Computed values

Pt₂B (Fddd), (010) face, 4.3 Å film by HSE06 -> calculated E_g 0.00 eV
Sr₂TiO₃F₂ (P4/nmm) by HSE12s -> calculated E_g 4.36 eV; vs experiment: band gap 3.36 eV (powder, 295 K, diffuse reflectance)
Ba₂In₂AsP (Pmn2₁) by HSE06 -> calculated E_g 0.00 eV
ThPo₂Br₂ (C2/m) by HSE06 -> calculated E_g 0.00 eV
Li₂HgSiSe₄ (Pmn2₁) by PBEsol+D3(BJ) -> calculated E_g 1.59 eV
CaBiS₂Br (C2/m), (110) face, 7.7 Å film by HSE12s -> calculated E_g 2.94 eV
Ti2Fe3Sb2 (R3m), (11-20) surface, 10.4 Å film by PBEsol (remark: doubtful: the gap is so narrow that the bands may be crossed or inverted) -> calculated E_g 0.03 eV
Al₂NP (Cm) by HISS -> calculated E_g 1.25 eV
Y5SnS4 (I4/m), (001) surface, 11.2 Å film by PBEsol -> calculated E_g 0.00 eV
Sr₂Ni₂SbAsN (P1) by PBEsol+DMFT -> calculated E_g 0.00 eV
Cr₂HfVN₄ (R3m), (112̄0) face, 7.6 Å film by PBEsol (remark: doubtful) -> calculated E_g 0.00 eV
NaBeP (P4/nmm), (101) face, 13.0 Å film by sX-LDA -> calculated E_g 0.84 eV
MgGa₃ (Pm3̄m) by HSE06 -> calculated E_g 0.00 eV
Ni8Au3 (C2/m) by optPBE-vdW -> calculated E_g 0.00 eV
Co₄PtNi₈ (C2/m), (001) face, 10.2 Å film by PBEsol -> calculated E_g 0.00 eV
RbSc₅Te₄Se₄ (Cm) by M06-HF -> calculated E_g 6.22 eV
Ir₃Ni (I4/mmm), (100) face, 3.7 Å film by optPBE-vdW -> calculated E_g 0.00 eV
CuPt2NiAl4 (Pmmm) by PBEsol -> calculated E_g 0.00 eV
Ga₄Se₃S (C2/m) by HSE06+D3(BJ) -> calculated E_g 2.01 eV
beta-magnesium pyrophosphate (C2/m) by DD-r2SCANH -> calculated E_g 9.68 eV
CuAgN₂C₂O₂ (P1̄) by HSE06+D3(BJ) -> calculated E_g 3.12 eV
Rb₂NiAs₂ (Cmcm) by HSE06 -> calculated E_g 1.52 eV
Ta₂Nb₂CN₃ (P3̄m1) by PBEsol -> calculated E_g 0.00 eV
V₄W₃Mn (P4/mmm), (110) face, 8.5 Å film by HSE06 -> calculated E_g 0.00 eV